{"formula": "WS3 (tungsten trisulphide)", "sg": "P4/ncc", "xc": "hybrid DFT (HSE06)", "calculated band gap [eV]": 1.4}
{"formula": "MgO2Zn", "sg": "R-3m", "xc": "HSE06@PBE", "calculated band gap [eV]": 4.2, "experiment": "MgO2Zn (alloy, P63mc): band gap 4.5 eV (film)"}
{"formula": "GaIn3SSe3", "sg": "P3m1", "case": "-2.4% (0001) biaxial strain", "xc": "PBEsol+D3", "calculated band gap [eV]": 0.8}
{"formula": "FePS3 (iron phosphorus trisulfide)", "case": "sheet", "xc": "DFT (PBEsol)", "calculated band gap [eV]": 0.0}
{"formula": "Al4Cu2NiPt", "sg": "Pmmm", "xc": "DFT (PBEsol)", "calculated band gap [eV]": 0.0}
{"formula": "Na4SSe", "sg": "P4/mmm", "case": "-1% (001) biaxial strain", "xc": "GW (G0W0@PBE)", "calculated band gap [eV]": 3.9}
{"formula": "ZrGeO4 (zirconium germanate)", "sg": "P-4m2", "case": "lattice fixed to that of ZrTiO4", "xc": "DFT (PBEsol)", "calculated band gap [eV]": 0.6}
{"formula": "high-temperature clinoenstatite (MgSiO3)", "sg": "C2/c", "case": "-0.75% biaxial strain in the (001) plane", "xc": "HSE06@PBE", "calculated band gap [eV]": 6.4, "experiment": "unstrained MgSiO3 (enstatite, Pbca): band gap 8.8 eV (300 K, normal-incidence specular reflectance)"}
{"formula": "Ge4SSe3", "sg": "Pm", "xc": "PBE0", "calculated band gap [eV]": 2.1, "experiment": "GeS0.25Se0.75 (alloy, Pnma): band gap 1.27 eV (nanostructure, diffuse reflectance)"}
{"formula": "MoW3S8", "sg": "R3m", "case": "-0.75% biaxial strain in the (0001) plane", "xc": "GLLB-SC", "calculated band gap [eV]": 1.4, "experiment": "Mo0.25W0.75S2 (R3m): optical gap 1.9 eV (nanostructure, 1 layer, 295 K, reflectance contrast)"}
{"formula": "BaCd2P2", "sg": "P-3m1", "xc": "SCAN", "calculated band gap [eV]": 1.0, "experiment": "band gap 1.51 eV (extrapolated with Varshni's formula, for 0 K, by photoluminescence)"}
{"formula": "CaO7Sr2Ti2", "sg": "I4mm", "xc": "PBEsol0", "calculated band gap [eV]": 4.0}